Computed values

Compound & Space group & System & Functional & Remark & Result & measured \\
\hline
Cd4Hg2S3Se3 & Cm & - & HSE06 & - & calculated VBM–CBM gap 1.18 eV & - \\
ordered ZnSe$_{0.25}$S$_{0.5}$Te$_{0.25}$ & I$\bar{4}$, #82 & +2% biaxial strain in the (100) plane, other dimensions held & HISS & - & calculated VBM–CBM gap 2.84 eV & - \\
YAgSn$_{2}$S$_{4}$ & P2/m, #10 & - & r2SCAN & - & mean atomic volume 23.1 Å³/atom & - \\
ZnGePAs & Cc, #9 & - & HSEsol+SOC & - & aggregate shear-wave velocity V$_{S}$ 3.213 km/s; elastic Debye temperature θ$_{D}$ 386.0 K & - \\
InGa2Al3P6 & P-4m2 & - & r2SCAN & - & mean atomic volume 21.2 Å³/atom & - \\
SnGe$_{2}$O$_{6}$ & P$\bar{3}$1m, #162 & - & WC & doubtful & harmonic mean of the directional hole effective masses 2.225 m_e & - \\
SrZn$_{2}$GaGe & I4mm, #107 & - & r2SCAN & - & a-axis length 4.300 Å; unit cell dimension c 10.84 Å; crystal density 5.979 g/cm³; average nearest-neighbor distance ⟨d$_{NN}$⟩ 2.700 Å & - \\
ordered MgS$_{0.5}$Te$_{0.5}$ & R3m, #160 & - & PET-OMAD-S (machine-learned potential) & - & mean atomic volume 27.5 Å³/atom & - \\
TiAlSi & Cmcm, #63 & - & r2SCAN & - & mean atomic volume 14.9 Å³/atom & - \\
Pd2Cd5Ag & Cmmm & - & PBEsol & - & density of electronic states g(E) within roughly 0.2 eV on either side of the Fermi level 0.317 states/eV per atom & - \\
Fr$_{2}$Ag$_{3}$I$_{2}$Br$_{3}$ & C2/m, #12 & - & optB86b-vdW & doubtful & harmonic mean of the directional hole effective masses 1.833 m_e & - \\
Sn5Si7 & Cm & - & PBEsol & - & density of electronic states g(E) within roughly 0.4 eV on either side of the Fermi level 0.134 states/eV per atom & - \\
ordered CuAl$_{0.5}$Ga$_{0.5}$I$_{4}$ & C2, #5 & - & PBEsol & - & average ε$_{∞}$ 4.989; polarization-averaged long-wavelength refractive index 2.234 & - \\
H$_{5}$NBr$_{2}$ & Imm2, #44 & at 2 GPa & r²SCAN+D3(BJ) & - & calculated direct gap E$_{g}$,dir 5.366 eV & - \\
CuAgBi$_{2}$O$_{4}$ & C2/m, #12 & - & SevenNet-l3i5 (machine-learned potential) & - & isotropic shear modulus μ (Hill approximation) 19.71 GPa; aggregate Young's modulus Y (VRH) 52.86 GPa; maximum zone-centre phonon frequency ω$_{max}$ of the modelled cell 613.8 cm-1; ΔH$_{mix}$ relative to CuBiO$_{2}$ (C2/m) and AgBiO$_{2}$ (C2/m) -1.103 meV/atom; ν (Hill average) 0.341; v$_{L}$ (polycrystal) 3.306 km/s & - \\
Na2LaBiTe4 & P2/m & - & PBEsol & - & average ε$_{∞}$ 9.942; polarization-averaged long-wavelength refractive index 3.153 & - \\
TaAlPt$_{4}$ & F$\bar{4}$3m, #216 & - & EAM (force field) & - & mean atomic volume 16.6 Å³/atom & - \\
SrTe$_{3}$ & P4/mbm, #127 & - & PET-OMat-S (machine-learned potential) & doubtful: the cell's symmetry or starting geometry may have kept it from a lower structure & ΔH$_{f}$ -0.79 eV atom⁻¹ & - \\
ScZrTe & P4/nmm, #129 & - & r²SCAN+SOC & - & calculated VBM–CBM gap 0.00 eV & - \\
Li$_{4}$AgI$_{5}$ & R3m, #160 & - & LDA & - & calculated direct gap E$_{g}$,dir 2.401 eV & - \\
1T-TaSe2 & P-3m1 & - & LDA & - & mean atomic volume 20.3 Å³/atom & TaSe2 (P63/mmc): volume = 21.75 Å³/atom (diffraction) \\
L10 VPt & - & +3% biaxial strain in the (100) plane & MEAM (force field) & - & lowest optical phonon frequency at Γ (imaginary shown as negative) 138.9 cm-1 & - \\
Fe$_{4}$AlGe$_{3}$ & Im$\bar{3}$m, #229 & - & HSE06 & - & density of electronic states g(E) within roughly 0.4 eV on either side of the Fermi level 0.173 states/eV per atom; isotropic shear modulus μ (Hill approximation) 106.3 GPa; aggregate Young's modulus Y (VRH) 276.1 GPa; maximum zone-centre phonon frequency ω$_{max}$ of the modelled cell 377.9 cm-1; ν (Hill average) 0.299; v$_{L}$ (polycrystal) 6.532 km/s & - \\
Ti$_{5}$WGa$_{2}$ & I4/mmm, #139 & - & HSE06 & - & lowest optical phonon frequency at Γ (imaginary shown as negative) 100.7 cm-1 & - \\